Simulation summary

## SnSi3O8 [No. 81]
PBEsol results
lowest zone-center optical phonon frequency (negative if imaginary): 17.78 cm-1
average ε∞: 2.466
orientationally averaged refractive index in the long-wavelength limit: 1.571
birefringence (ne − no): 0.035

## Al2CaS4 [No. 97]
PBEsol results
volume: 21 Å³ per atom

## TiN [No. 194]
HSE12 results
volume: 10 Å³ per atom
experiment: TiN (Fm-3m): volume = 9.49 Å³/atom (diffraction)

## HfSSe [No. 186]
rVV10 results
remark: without LO-TO splitting
highest Γ-point phonon frequency: 299 cm-1

## YAg4Ga [F-43m]
PBEsol results
volume: 19 Å³ per atom

## MoNiCu [P-6m2]
EAM (force field) results
VRH shear modulus G: 44.94 GPa
modulus of elasticity (Hill average): 120.5 GPa
elastic modulus C11: 214.3 GPa
elastic modulus C12: 99.00 GPa
elastic modulus C13: 63.21 GPa
elastic modulus C33: 252.7 GPa

## CoTeI [No. 59]
r2SCAN+rVV10 results
volume: 26 Å³ per atom

## CuPN2 [I-42d]
PBEsol results
remark: without LO-TO splitting
highest Γ-point phonon frequency: 980 cm-1

## Cu6PdRh [No. 123], on the lattice of RhNiCu6
HISS results
calculated band gap: 0.0 eV

## CdCoNiPb [F-43m]
HSE06 results
remark: without LO-TO splitting
highest Γ-point phonon frequency: 156 cm-1

## Pt2Si [P-62m]
PET-OMat-S (machine-learned potential) results
lowest zone-center optical phonon frequency (negative if imaginary): 13.11 cm-1

## La2SeSCl2 [Pmn21]
r2SCAN results
enthalpy of formation: -2.6 eV atom⁻¹

## BaK2O2 [No. 164]
PBEsol results
K0: 27 GPa

## CaSrNI [No. 186]
PBEsol results
remark: without LO-TO splitting
highest Γ-point phonon frequency: 438 cm-1

## CoNi3F4Br4 [Cm]
HISS results
remark: not the ground state
total magnetic moment per atom: 0.8 Bohr magnetons per atom

## Ga2Mg2Ca [No. 139]
HSE06 results
enthalpy of formation: -0.3 eV atom⁻¹

## SnYCsCl6 [No. 149], -2.25% biaxial strain in the (0001) plane, other dimensions held
r2SCAN results
remark: without LO-TO splitting
highest Γ-point phonon frequency: 259 cm-1

## VB2 [R-3m]
r2SCAN results
a: 2.932 Å
lattice constant c: 20.02 Å
mass density: 4.851 g/cc
average nearest-neighbor distance ⟨dNN⟩: 1.872 Å
minimum distance from B to its nearest neighbors: 1.694 Å
longest center-to-vertex distance in the B coordination polyhedron: 1.790 Å
experiment: VB2 (P6/mmm): density = 5.05 g/cm³

## Zn4Cs4As3P [No. 44]
r2SCAN results
reciprocal of the direction-averaged inverse hole effective mass: 0.157 m_e
maximum phonon frequency at Γ (simulation cell): 302.8 cm-1
alloy formation enthalpy from the P63/mmc parent compounds CsZnP and CsZnAs: 2.619 meV per atom

## TiZrN [No. 65]
r2SCAN results
average bond length from Ti to its 3 closest atoms: 2.110 Å

## Al2ScPd3 [P4/mmm]
PBEsol results
enthalpy of formation: -0.9 eV atom⁻¹

## Mg2ZrO4 [Imma]
PET-OMAD-S (machine-learned potential) results
volume: 12 Å³ per atom

## CdZr5 [No. 65]
PBEsol results
enthalpy of formation: -0.1 eV atom⁻¹

## Ge3C [No. 166]
GFN1-xTB (tight binding) results
lowest zone-center optical phonon frequency (negative if imaginary): 42.60 cm-1

## Sc2N [No. 186]
PBEsol results
electron-phonon resistivity at 300 K: 35 micro-ohm cm

## A15 V3Pt [Pm-3n], +0.75% uniaxial strain along [110]
HSE06 results
calculated band gap: 0.0 eV
experiment: unstrained V3Pt (Pm-3n): band gap = 0 eV (a metal, no gap)

## Cd3Al3Sb3SO2 [Cm]
PBEsol results
volume: 24 Å³ per atom

## ZnCuAg4 [C2/m]
r2SCAN results
lowest zone-center optical phonon frequency (negative if imaginary): 45.46 cm-1

## B2 AlRh, +2% uniaxial strain along [110]
PBEsol results
lowest zone-center optical phonon frequency (negative if imaginary): 264.9 cm-1

## GaLuZnSe2STe [No. 1]
PBEsol results
average electron effective mass: 0.48 m_e

## Mo5Ti3 [No. 99]
r2SCAN results
volume: 16 Å³ per atom

## Al4Pt2MoTi [No. 47]
PBEsol results
DOS near EF (about ±0.2 eV): 0.716 states/eV per atom
VRH shear modulus G: 57.03 GPa
modulus of elasticity (Hill average): 153.9 GPa
Voigt-Reuss-Hill Poisson ratio ν_VRH: 0.350
longitudinal wave velocity of the polycrystalline aggregate: 5.234 km/s
transverse acoustic velocity vT in polycrystalline form: 2.515 km/s